When HfTiCu [I4mm] (+1.5% uniaxial strain along [100]) is calculated with r2SCAN, the cell parameter along the c axis is 10.73 angstrom, the crystallographic density D<sub>x</sub> is 9.476 g/cc, the ⟨d<sub>NN</sub>⟩ is 2.728 angstrom, the distance from titanium to the closest atom in its first coordination shell is 2.659 angstrom, the maximum distance from Ti to its first-shell neighbors is 3.393 angstrom and the mean transverse strain ε<sub>trans</sub> is -0.490 %.
We ran r2SCAN on SnHgCuAgS<sub>4</sub> [I-4] (+1% (100) biaxial strain) and found that its cell parameter along the c axis is 11.26 angstrom, its crystallographic density D<sub>x</sub> is 5.572 g/cc, its ⟨d<sub>NN</sub>⟩ is 2.383 angstrom, its distance from tin to the closest atom in its first coordination shell is 2.442 angstrom, its maximum distance from Sn to its first-shell neighbors is 2.443 angstrom and its lattice strain Δd/d<sub>0</sub> of the (100) planes is -1.421 %.
We ran r2SCAN on GaYCO [R-3m] (-1.5% uniaxial deformation along [1-100]) and found that its cell parameter along the c axis is 31.46 angstrom, its crystallographic density D<sub>x</sub> is 5.723 g/cc, its ⟨d<sub>NN</sub>⟩ is 2.082 angstrom, its distance from oxygen to the closest atom in its first coordination shell is 1.926 angstrom, its maximum distance from O to its first-shell neighbors is 1.926 angstrom and its mean transverse strain ε<sub>trans</sub> is 0.356 %.
We ran r2SCAN on AlZnAsS [R3m] (+2% (10-10) biaxial strain) and found that its cell parameter along the c axis is 19.45 angstrom, its crystallographic density D<sub>x</sub> is 3.790 g/cc, its ⟨d<sub>NN</sub>⟩ is 2.376 angstrom, its distance from aluminum to the closest atom in its first coordination shell is 2.333 angstrom, its maximum distance from Al to its first-shell neighbors is 2.434 angstrom and its lattice strain Δd/d<sub>0</sub> of the (10-10) planes is -1.335 %.
When BiZnCsF<sub>6</sub> [P312] (-1.5% (10-10) biaxial strain) is calculated with r2SCAN, the cell parameter along the c axis is 6.261 angstrom, the crystallographic density D<sub>x</sub> is 4.653 g/cc, the ⟨d<sub>NN</sub>⟩ is 2.171 angstrom, the distance from zinc to the closest atom in its first coordination shell is 2.037 angstrom, the maximum distance from Zn to its first-shell neighbors is 2.048 angstrom and the lattice strain Δd/d<sub>0</sub> of the (10-10) planes is 1.728 %.
When Sn<sub>2</sub>Co<sub>2</sub>Si [P-3m1] is calculated with r2SCAN (remark: doubtful: two programs disagree under PBEsol), the cell parameter along the c axis is 6.751 angstrom.
When CoCeGe<sub>3</sub> [I4mm] (-0.5% uniaxial deformation along [100]) is calculated with r2SCAN, the cell parameter along the c axis is 9.706 angstrom, the crystallographic density D<sub>x</sub> is 7.791 g/cc, the ⟨d<sub>NN</sub>⟩ is 2.449 angstrom, the distance from cerium to the closest atom in its first coordination shell is 3.083 angstrom, the maximum distance from Ce to its first-shell neighbors is 3.461 angstrom and the mean transverse strain ε<sub>trans</sub> is 0.135 %. When unstrained CoCeGe3 (BaNiSn3 type, I4mm) is measured, c = 9.835 Å.
We ran r2SCAN+D3(BJ) on Mn<sub>2</sub>CaO<sub>8</sub> [P-3m1] (remark: doubtful) and found that its cell parameter along the c axis is 4.993 angstrom.
When TiIn<sub>2</sub>Cl<sub>6</sub> [C2/m] is calculated with r2SCAN+rVV10 (remark: doubtful), the cell parameter along the c axis is 6.799 angstrom.
When La<sub>2</sub>SeF<sub>2</sub>Cl<sub>2</sub> [R-3m] (-2.4% uniaxial deformation along [1-100]) is calculated with r2SCAN+D3(BJ), the cell parameter along the c axis is 31.38 angstrom, the crystallographic density D<sub>x</sub> is 4.921 g/cc, the ⟨d<sub>NN</sub>⟩ is 2.642 angstrom, the distance from lanthanum to the closest atom in its first coordination shell is 2.375 angstrom, the maximum distance from La to its first-shell neighbors is 2.421 angstrom and the mean transverse strain ε<sub>trans</sub> is 0.892 %.
When NbPO5 [P4/nmm] (+1.6% biaxial strain in the (100) plane) is calculated with HSE06, the cell parameter along the c axis is 4.220 angstrom, the crystallographic density D<sub>x</sub> is 3.853 g/cc, the ⟨d<sub>NN</sub>⟩ is 1.585 angstrom, the distance from niobium to the closest atom in its first coordination shell is 1.726 angstrom, the maximum distance from Nb to its first-shell neighbors is 2.010 angstrom and the lattice strain Δd/d<sub>0</sub> of the (100) planes is -0.592 %.
We ran HSE06 on TlK<sub>2</sub>AsCl<sub>6</sub> [R3] (remark: doubtful: the cell may not be fully relaxed) and found that its cell parameter along the c axis is 19.43 angstrom, its distance from arsenic to the closest atom in its first coordination shell is 2.501 angstrom and its maximum distance from As to its first-shell neighbors is 2.514 angstrom.
We ran r2SCAN on Al7N2P5 [R3m] (remark: doubtful) and found that its cell parameter along the c axis is 63.24 angstrom.
When ordered AlP<sub>0.5</sub>Sb<sub>0.5</sub> [R3m] (-4.5% (10-10) biaxial strain) is calculated with r2SCAN, the cell parameter along the c axis is 19.36 angstrom, the crystallographic density D<sub>x</sub> is 3.685 g/cc, the ⟨d<sub>NN</sub>⟩ is 2.396 angstrom, the distance from phosphorus to the closest atom in its first coordination shell is 2.313 angstrom, the maximum distance from P to its first-shell neighbors is 2.476 angstrom and the lattice strain Δd/d<sub>0</sub> of the (10-10) planes is 3.167 %.
When AlCuMg<sub>2</sub>Se<sub>4</sub> [I-42m] (+1.5% (100) biaxial strain) is calculated with HSE06, the cell parameter along the c axis is 11.66 angstrom, the crystallographic density D<sub>x</sub> is 3.874 g/cc, the ⟨d<sub>NN</sub>⟩ is 2.461 angstrom, the distance from selenium to the closest atom in its first coordination shell is 2.409 angstrom, the maximum distance from Se to its first-shell neighbors is 2.574 angstrom and the lattice strain Δd/d<sub>0</sub> of the (100) planes is -1.963 %.
When stannite copper cadmium tin selenide (-1.2% (100) biaxial strain) is calculated with r2SCAN, the cell parameter along the c axis is 11.33 angstrom, the crystallographic density D<sub>x</sub> is 5.747 g/cc, the ⟨d<sub>NN</sub>⟩ is 2.465 angstrom, the distance from selenium to the closest atom in its first coordination shell is 2.414 angstrom, the maximum distance from Se to its first-shell neighbors is 2.655 angstrom and the lattice strain Δd/d<sub>0</sub> of the (100) planes is 1.581 %. Measurements on unstrained Cu2CdSnSe4 (tetragonal, I-42m) find c = 11.39 Å and a density of 5.78 g/cm³ (calculated from lattice parameters, X-ray).
When KRbAs<sub>2</sub>F<sub>8</sub> [C2] is calculated with r2SCAN (remark: doubtful: two programs disagree under PBEsol), the cell parameter along the c axis is 8.008 angstrom.
We ran r2SCAN on Co2NbSi2 [I4/mmm] (+1.6% biaxial strain in the (100) plane) and found that its cell parameter along the c axis is 9.858 angstrom, its crystallographic density D<sub>x</sub> is 6.921 g/cc, its ⟨d<sub>NN</sub>⟩ is 2.327 angstrom, its distance from silicon to the closest atom in its first coordination shell is 2.207 angstrom, its maximum distance from Si to its first-shell neighbors is 2.350 angstrom and its lattice strain Δd/d<sub>0</sub> of the (100) planes is -1.276 %.
When TaLaBa<sub>2</sub>O<sub>6</sub> [R-3] (+1.6% uniaxial deformation along [1-100]) is calculated with HSE06, the cell parameter along the c axis is 14.83 angstrom, the crystallographic density D<sub>x</sub> is 7.097 g/cc, the ⟨d<sub>NN</sub>⟩ is 2.185 angstrom and the mean transverse strain ε<sub>trans</sub> is -0.623 %.
When zinc silicon nitride [R3m] (-1.5% (10-10) biaxial strain) is calculated with r2SCAN+D3(BJ), the cell parameter along the c axis is 15.26 angstrom, the crystallographic density D<sub>x</sub> is 4.962 g/cc, the ⟨d<sub>NN</sub>⟩ is 1.759 angstrom, the distance from silicon to the closest atom in its first coordination shell is 1.634 angstrom, the maximum distance from Si to its first-shell neighbors is 1.634 angstrom and the lattice strain Δd/d<sub>0</sub> of the (10-10) planes is 1.077 %.
We ran r2SCAN on TlAgGeF<sub>6</sub> [P312] (remark: doubtful) and found that its cell parameter along the c axis is 5.357 angstrom.
When beta-gallium monoselenide (+1% (10-10) biaxial strain) is calculated with HSE06+D3, the cell parameter along the c axis is 16.57 angstrom, the crystallographic density D<sub>x</sub> is 4.836 g/cc, the ⟨d<sub>NN</sub>⟩ is 2.455 angstrom, the distance from gallium to the closest atom in its first coordination shell is 2.452 angstrom and the maximum distance from Ga to its first-shell neighbors is 2.465 angstrom. Experiment gives unstrained GaSe (P63/mmc) a = 3.749, c = 15.907 Å. Experiment gives unstrained GaSe (hexagonal, P63/mmc) a density of 5.03 g/cm³.
We ran rVV10 on ordered MoS<sub>1.25</sub>Se<sub>0.75</sub> [P3m1] (remark: doubtful) and found that its cell parameter along the c axis is 25.38 angstrom.
We ran r2SCAN on Lu<sub>4</sub>Ba<sub>3</sub>O<sub>9</sub> [R3] (-1.2% (10-10) biaxial strain) and found that its cell parameter along the c axis is 24.57 angstrom, its crystallographic density D<sub>x</sub> is 8.198 g/cc, its ⟨d<sub>NN</sub>⟩ is 2.256 angstrom, its distance from oxygen to the closest atom in its first coordination shell is 2.147 angstrom, its maximum distance from O to its first-shell neighbors is 2.355 angstrom and its lattice strain Δd/d<sub>0</sub> of the (10-10) planes is 0.882 %. Experimentally, unstrained Lu4Ba3O9 (R3) has a = 6.03, c = 24.753 Å (diffraction).
We ran r2SCAN on GaAlP<sub>2</sub>O<sub>8</sub> [Cm] (remark: doubtful: two programs disagree under PBEsol) and found that its cell parameter along the c axis is 7.419 angstrom.
When ZrIrPtNi [Pmmm] is calculated with r2SCAN (remark: doubtful: the cells may be in different spin or electronic states, so their differences needn't come from the stated change), the cell parameter along the c axis is 4.017 angstrom.
We ran r2SCAN on zinc tungsten oxide [I4<sub>1</sub>/a] (remark: doubtful: two programs disagree under PBEsol) and found that its cell parameter along the c axis is 11.56 angstrom.
We ran r2SCAN on GaAg<sub>2</sub>Sr [R-3m] (+1.6% uniaxial deformation along [1-100]) and found that its cell parameter along the c axis is 16.02 angstrom, its crystallographic density D<sub>x</sub> is 6.305 g/cc, its ⟨d<sub>NN</sub>⟩ is 2.820 angstrom, its distance from gallium to the closest atom in its first coordination shell is 2.696 angstrom, its maximum distance from Ga to its first-shell neighbors is 2.744 angstrom and its mean transverse strain ε<sub>trans</sub> is -0.464 %.
We ran r2SCAN+D3(BJ) on O1-NiO2 [P-3m1] (remark: doubtful) and found that its cell parameter along the c axis is 4.393 angstrom.
When CeRbS<sub>2</sub> [R-3m] (+1.2% uniaxial deformation along [1-100]) is calculated with PBEsol, the cell parameter along the c axis is 22.61 angstrom, the crystallographic density D<sub>x</sub> is 4.199 g/cc, the ⟨d<sub>NN</sub>⟩ is 2.957 angstrom, the distance from rubidium to the closest atom in its first coordination shell is 3.326 angstrom, the maximum distance from Rb to its first-shell neighbors is 3.333 angstrom and the mean transverse strain ε<sub>trans</sub> is -0.273 %. Measurements on unstrained CeRbS2 (α-NaFeO2 type, R-3m) find a = 4.246, c = 22.8 Å (X-ray diffraction).
We ran HSE06 on delafossite copper indium oxide [R-3m] (-1.5% uniaxial deformation along [11-20]) and found that its cell parameter along the c axis is 17.40 angstrom, its crystallographic density D<sub>x</sub> is 6.416 g/cc, its ⟨d<sub>NN</sub>⟩ is 1.922 angstrom, its distance from copper to the closest atom in its first coordination shell is 1.839 angstrom, its maximum distance from Cu to its first-shell neighbors is 1.839 angstrom and its mean transverse strain ε<sub>trans</sub> is 0.386 %. As measured, unstrained CuInO2 (3-layer polytype, R-3m) has a = 3.29, c = 17.39 Å (powder).
We ran r2SCAN on tetragonal ordered Ba0.5Sr0.5SnN2 [I-4] (uniaxially strained by +1% along [110]) and found that its cell parameter along the c axis is 7.834 angstrom, its crystallographic density D<sub>x</sub> is 6.040 g/cc, its ⟨d<sub>NN</sub>⟩ is 2.226 angstrom, its distance from barium to the closest atom in its first coordination shell is 2.722 angstrom, its maximum distance from Ba to its first-shell neighbors is 2.723 angstrom and its mean transverse strain ε<sub>trans</sub> is -0.482 %.